Simulation summary

Q: What does DFT (LDA) give for tetragonal MoFeGa2Ge2 (P-4m2) (uniaxially strained by +1.6% along [100])?
A: The unit cell dimension c is 5.751 Å, the ρ is 7.928 g/cm³, the average nearest-neighbor distance is 2.487 Å, the shortest Fe nearest-neighbour distance is 2.525 Å, the longest center-to-vertex distance in the Fe coordination polyhedron is 2.820 Å and the mean transverse strain ε_trans is -0.579 %.

Q: What does DFT-PBE give for Hf2ZrTiO8 (P-42m) (+0.8% uniaxial strain along [100])?
A: The unit cell dimension c is 5.081 Å, the ρ is 7.864 g/cm³, the average nearest-neighbor distance is 2.003 Å, the shortest Zr nearest-neighbour distance is 2.113 Å, the longest center-to-vertex distance in the Zr coordination polyhedron is 2.349 Å and the mean transverse strain ε_trans is -0.233 %.

Task: estimate the DFT-PBE result for Ge3Si3N8 (R3) (+2.4% biaxial strain in the (10-10) plane).
Answer: unit cell dimension c 5.934 Å, ρ 4.468 g/cm³, average nearest-neighbor distance 1.789 Å, shortest Ge nearest-neighbour distance 1.829 Å, longest center-to-vertex distance in the Ge coordination polyhedron 1.906 Å and out-of-plane strain ε⊥ for the (10-10) orientation -1.526 %

Task: estimate the DFT (LDA) result for hexagonal Sc2BiAlO6 (P-6m2) (external pressure of 16 GPa) (remark: doubtful).
Answer: unit cell dimension c 11.19 Å

Q: What does PBE+D3(BJ) give for rhombohedral MoAsF (R3m) (uniaxially strained by +0.75% along [1-100]) (remark: doubtful)?
A: The unit cell dimension c is 18.01 Å.

Task: estimate the PBE+D3(BJ) result for TaHf2S4Se2 (P-3m1) (remark: doubtful).
Answer: unit cell dimension c 17.59 Å

Q: What does PBE+D3(BJ) give for rhombohedral Bi3InS3Se3 (R3m) ((001) in-plane biaxial strain of +2%)?
A: The unit cell dimension c is 54.10 Å, the ρ is 6.749 g/cm³, the average nearest-neighbor distance is 2.805 Å, the shortest Bi nearest-neighbour distance is 2.750 Å, the longest center-to-vertex distance in the Bi coordination polyhedron is 3.077 Å and the out-of-plane strain ε⊥ for the (001) orientation is -2.252 %.

Experimentally, unstrained GeTe (rhombohedral, R3m) has a = 4.156, c = 10.663 Å (hexagonal axes) and a density of 6.19 g/cm³.
Task: estimate the DFT-PBEsol result for alpha-germanium monotelluride ((10-10) in-plane biaxial strain of -1.6%).
Answer: unit cell dimension c 10.28 Å, ρ 6.447 g/cm³, average nearest-neighbor distance 2.801 Å and shortest Te nearest-neighbour distance 2.801 Å

Experimentally, unstrained HfTiO4 (Pbcn) has a density of 7.21 g/cm³.
Task: estimate the DFT-PBE result for HfTiO4 (P-421m) (-0.5% uniaxial strain along [100]).
Answer: unit cell dimension c 6.205 Å, ρ 6.887 g/cm³, average nearest-neighbor distance 1.986 Å, shortest O nearest-neighbour distance 1.950 Å, longest center-to-vertex distance in the O coordination polyhedron 2.092 Å and mean transverse strain ε_trans 0.177 %

In experiments on unstrained KAg2PS4 (I-42m), a = 6.598, c = 8.155 Å (single crystal, 293 K, single-crystal X-ray diffraction).
Q: What does DFT-PBEsol give for tetragonal KAg2PS4 (I-42m) ((100) in-plane biaxial strain of +3%)?
A: The unit cell dimension c is 8.526 Å, the ρ is 3.822 g/cm³, the average nearest-neighbor distance is 2.307 Å, the shortest Ag nearest-neighbour distance is 2.501 Å, the longest center-to-vertex distance in the Ag coordination polyhedron is 2.621 Å and the out-of-plane strain ε⊥ for the (100) orientation is -3.139 %.

Q: What does PBE+D3(BJ) give for rhombohedral CuHFCl (R3m) ((0001) in-plane biaxial strain of +1%) (remark: doubtful)?
A: The unit cell dimension c is 16.20 Å.

Experimentally, unstrained Ag (cubic close-packed, Fm-3m) has a density of 10.5 g/cm³.
Task: estimate the DFT-r2SCAN result for rhombohedral Ag (elemental silver) (R-3m) (uniaxially strained by +3% along [1-100]).
Answer: unit cell dimension c 21.36 Å, ρ 10.25 g/cm³, average nearest-neighbor distance 2.859 Å, shortest Ag nearest-neighbour distance 2.859 Å, longest center-to-vertex distance in the Ag coordination polyhedron 2.946 Å and mean transverse strain ε_trans -1.030 %

Q: What does DFT-PBE give for NaLaTi2O6 (I-42m) (-2.4% biaxial strain in the (100) plane)?
A: The unit cell dimension c is 7.686 Å, the ρ is 5.135 g/cm³, the average nearest-neighbor distance is 2.044 Å, the shortest Ti nearest-neighbour distance is 1.910 Å, the longest center-to-vertex distance in the Ti coordination polyhedron is 1.973 Å and the out-of-plane strain ε⊥ for the (100) orientation is 1.851 %.

Task: estimate the DFT-PBEsol result for rhombohedral YSc2In2N5 (R3m) (uniaxially strained by -0.75% along [11-20]).
Answer: unit cell dimension c 39.48 Å, ρ 6.459 g/cm³, average nearest-neighbor distance 2.281 Å, shortest Sc nearest-neighbour distance 2.243 Å, longest center-to-vertex distance in the Sc coordination polyhedron 2.311 Å and mean transverse strain ε_trans 0.184 %

Experiment gives unstrained HgCl (I4/mmm) a density of 7.1 g/cm³ (293 K). Experiment gives unstrained HgCl (I4/mmm) a = 4.47, c = 10.88 Å.
Q: What does r²SCAN+D3(BJ) give for HgCl (I4/mmm) (+2% biaxial strain in the (100) plane)?
A: The unit cell dimension c is 11.27 Å, the ρ is 7.168 g/cm³, the longest center-to-vertex distance in the Hg coordination polyhedron is 2.583 Å and the out-of-plane strain ε⊥ for the (100) orientation is -3.552 %.

Q: What does DFT-PBEsol give for tetragonal CoNiSi2 (P4/mmm) ((100) in-plane biaxial strain of -2.4%)?
A: The unit cell dimension c is 5.411 Å, the ρ is 6.815 g/cm³, the average nearest-neighbor distance is 2.392 Å, the shortest Co nearest-neighbour distance is 2.385 Å, the longest center-to-vertex distance in the Co coordination polyhedron is 2.385 Å and the out-of-plane strain ε⊥ for the (100) orientation is 4.295 %.

Q: What does DFT-PBE give for monoclinic K2AuF4 (C2/m) (starting from the C2/m structure) (remark: doubtful)?
A: The unit cell dimension c is 6.661 Å and the minimum Au–neighbor distance d_min is 2.050 Å.

Q: What does DFT-PBEsol give for hexagonal RhCo (P-6m2) ((10-10) in-plane biaxial strain of +1.2%)?
A: The unit cell dimension c is 4.187 Å, the ρ is 10.76 g/cm³, the average nearest-neighbor distance is 2.582 Å, the shortest Rh nearest-neighbour distance is 2.582 Å, the longest center-to-vertex distance in the Rh coordination polyhedron is 2.651 Å and the out-of-plane strain ε⊥ for the (10-10) orientation is -0.818 %.

Task: estimate the PBE+D3(BJ) result for AgO4I (I-42m) (+2% biaxial strain in the (001) plane) (remark: doubtful).
Answer: unit cell dimension c 6.944 Å, average nearest-neighbor distance 1.922 Å, shortest I nearest-neighbour distance 1.808 Å and longest center-to-vertex distance in the I coordination polyhedron 1.808 Å

Experimentally, BaFCl (PbFCl type, P4/nmm) at ambient pressure has c = 7.225 Å.
Task: estimate the DFT-r2SCAN result for matlockite-type BaFCl (P4/nmm) (external pressure of 4.5 GPa) (remark: doubtful).
Answer: unit cell dimension c 7.049 Å

Task: estimate the DFT-PBE result for trigonal AuSn2Sb2 (P-3m1) (external pressure of 2 GPa) (remark: doubtful).
Answer: unit cell dimension c 25.89 Å

Q: What does DFT-PBEsol give for tetragonal Ru2PtNi (P4/mmm) (uniaxially strained by -2.4% along [100])?
A: The unit cell dimension c is 3.863 Å, the ρ is 14.55 g/cm³, the average nearest-neighbor distance is 2.596 Å, the shortest Pt nearest-neighbour distance is 2.596 Å, the longest center-to-vertex distance in the Pt coordination polyhedron is 2.683 Å and the mean transverse strain ε_trans is 0.855 %.

Q: What does DFT-PBE give for tetragonal LaAgV2O6 (P4/mmm) (external pressure of 8 GPa) (remark: doubtful)?
A: The unit cell dimension c is 7.617 Å and the longest center-to-vertex distance in the V coordination polyhedron is 1.991 Å.

In the lab, unstrained TiCu (γ, tetragonal, P4/nmm) shows a = 3.108, c = 5.887 Å. In the lab, unstrained TiCu (amorphous) shows a density of 6.25 g/cm³.
Q: What does DFT-PBE give for gamma-TiCu (uniaxially strained by +0.8% along [100])?
A: The unit cell dimension c is 5.907 Å, the ρ is 6.374 g/cm³, the average nearest-neighbor distance is 2.611 Å, the shortest Ti nearest-neighbour distance is 2.647 Å, the longest center-to-vertex distance in the Ti coordination polyhedron is 3.152 Å and the mean transverse strain ε_trans is -0.285 %.